How well do first-principles methods describe Tm3Pd4Ge4 (Immm)?

### Volume
| source | value | notes |
|---|---|---|
| DFT-PBE | 18.54 Å³/atom | calculated |
| DFT (r2SCAN) | 18.12 Å³/atom | calculated |
| experiment | 18.25 Å³/atom | diffraction |